r2SCAN+rVV10 predicts that HfAu2 [I4/mmm] has an average volume per atom of 18.1 Å³ per atom.
r2SCAN predicts that W2As3 [C2/m] has a density of 11.26 g cm⁻³, a ΔE vs. competing phases of -40 meV per atom, an E_coh per atom of 5.01 eV per atom and a DOS at the Fermi level of 0.33 per eV per atom.
r2SCAN gives ScGaAl2O6 [R-3] a total magnetic moment per atom of 0.00 Bohr magnetons per atom.
VASP (PBEsol with hybrid band edges) gives a crystal of GaSe with zinc doping of 10^18.7 per cm³, thermally annealed at 600 °C following 900 °C growth at anion share 1 under hydrogen at 10^0 bar (remark: in holes, at the solubility limit) a log10 doping limit (cm⁻³) of 15.70.
HSE06 trap levels in multiphonon rate equations with Poisson's equation predicts that threefold F in HfO2, 2.1 nm on 1.6 nm of SiO2 with a dipole of +0.25 V has a log10 of the threshold voltage shift in mV of -0.622.
the study of a defect (r2SCAN+rVV10, against HSE06's band edges) gives H at an interstitial site (H_i) in cubic Cs2CuSbCl6 a ΔHf of the defect at EF = E_VBM + Eg/2 in its most favorable growth limit of 1.66 eV and a formation energy of interstitial H⁺ with the Fermi level at the valence band maximum of 1.35 eV.
r2SCAN gives rock-salt TiN [Fm-3m] a charge-current spin polarization Pj (majority spin positive) of 0.0 %.
Our DFT code (PBEsol) predicts that Si: the Si(001) surface with 1 C, 3 O and 2 H added, structure 1b7bcd has an E_rel (start = 0) of -0.75 eV.
r2SCAN+rVV10 gives Hf6SiBr12 [R-3] a total magnetic moment per atom of 0.00 Bohr magnetons per atom.
r2SCAN predicts that AcRhZn [Pnma] has a density of 9.83 g cm⁻³, a ΔE vs. competing phases of 6 meV per atom, an E_coh per atom of 4.09 eV per atom and a DOS at the Fermi level of 0.48 per eV per atom.
HSE06 gives layered perovskite NaYTiO4 [P-421m] a computed smallest direct gap of 4.29 eV.
a learned potential, which relaxed it where DFT didn't gives Y2Zr3Pt2Sn [Cmcm] a volume V from ML-potential-only geometry optimization of 21.93 Å³ per atom, a formation energy E_f from a purely MLIP-based relaxation of -0.804 eV per atom and a ML-predicted energy above hull at the ML-relaxed geometry of 85 meV per atom.
PBEsol gives full-Heusler YPd2Bi (compare: mixture) a volume calculated with the PBEsol functional of 19.93 Å³ per atom and an E_f (PBEsol) of -0.759 eV per atom.
r2SCAN+rVV10 gives antifluorite Mg2C an average volume per atom of 13.2 Å³ per atom.
HSE06 gives Cs2Zn2O3 [C2/m] a computed energy band gap of 3.33 eV.
HSE06, with the vacuum from r2SCAN+rVV10 predicts that the (0001) facet of MgTeO3 [R-3] has an IP_HSE06 of 5.84 eV and a HSE06 electron affinity of the most stable surface of 1.25 eV.
Quantum ESPRESSO (PBE, equivalent core) gives a surface made up of H2N–Si–Si(O)–H dimers a N 1s chemical shift of -0.11 eV, a Si 2p core-level shift of the left atom of 0.46 eV and a Si 2p binding energy shift of the right atom of 0.62 eV.
HSE06, with the vacuum from r2SCAN+rVV10 predicts that the (001) facet of TlBeAsS3 [Cmce] has an IP_HSE06 of 5.10 eV and a HSE06 electron affinity of the most stable surface of 2.85 eV.
r2SCAN predicts that ReFeP [Pnma] has a density of 13.01 g cm⁻³, a ΔE vs. competing phases of 51 meV per atom, an E_coh per atom of 5.46 eV per atom and a DOS at the Fermi level of 0.26 per eV per atom.
r2SCAN+rVV10 predicts that SrAgBi [P63/mmc] has a density of 7.58 g cm⁻³, a ΔE vs. competing phases of -33 meV per atom, an E_coh per atom of 3.27 eV per atom and a DOS at the Fermi level of 0.01 per eV per atom.
a hybrid's calculation of manganese's light (HSE06 ΔSCF on r2SCAN+U's structure, scaled to measurement) gives ZnSnF6 [R-3] (ion: Mn2+) a luminescence energy of divalent manganese of 2.35 eV.
HSE with exchange set by host (25% Si, 33% Ge) gives Ge, doped with 10^19.7 cm⁻³ Ga, grown at 800 °C a decimal logarithm of the hole number density per cubic centimetre of 19.70 and an acceptor ionization energy of 0.00983 eV.
r2SCAN+rVV10 gives AcS [Fm-3m] an average volume per atom of 28.0 Å³ per atom.
r2SCAN+rVV10 predicts that TlAlTe2 [I4/mcm] has a computed energy band gap of 0.88 eV.